DFT results

When Zr6C5N (space group P-3m1) is calculated with SevenNet-0 (machine-learned potential), the volume is 13.0 Å³/atom.

We ran GFN1-xTB (tight binding) on W3MoS2Se6 (space group P3m1) and found that its mean electron mass is 0.81 m_e.

When MgZn2O3 (space group Cm) (biaxial ε∥ = +2%, (001) plane) is calculated with PBE, the lattice constant a is 17.42 Å, the lattice constant b is 3.364 Å, the lattice constant c is 5.142 Å, the density is 4.475 g/cm³, the mean distance to the nearest neighbour is 2.011 Å and the shortest distance from Mg to its first shell of neighbours is 1.999 Å.

Experiment gives FeP (Pna21) a volume of 11.65 Å³/atom (diffraction). We ran MACE-MPA-0 (machine-learned potential) on iron monophosphide (space group P6_3/mmc) (remark: doubtful: it relaxed to a cell whose proportions differ from the given one's by over 8%) and found that its volume is 11.2 Å³/atom.

We ran PBEsol on MgHgZn3S5 (space group R3m) and found that its calculated smallest direct gap is 0.943 eV.

When ScAlN2 (space group P3m1) (at the lattice parameters of InAlN2) is calculated with SevenNet-0 (machine-learned potential), the shear modulus (Hill average) is 62.37 GPa, the Young's modulus (Hill average) is 160.6 GPa, the elastic constant C11 is 216.6 GPa, the elastic constant C12 is 78.79 GPa, the elastic constant C13 is 76.49 GPa and the elastic constant C33 is 239.7 GPa.

We ran MACE-MPA-0 (machine-learned potential) on MoNb2CN2 (space group P-6m2) and found that its elastic constant C44 is 68.49 GPa, its Poisson's ratio (Hill average) is 0.353, its longitudinal speed of sound in a polycrystal is 7.539 km/s, its transverse speed of sound in a polycrystal is 3.592 km/s and its elastic Debye temperature is 543.1 K.

We ran PBE on B2 MgAg (space group Pm-3m) (uniaxial [110] strain of +3%) (remark: without LO-TO splitting) and found that its top optical phonon is 200 cm-1.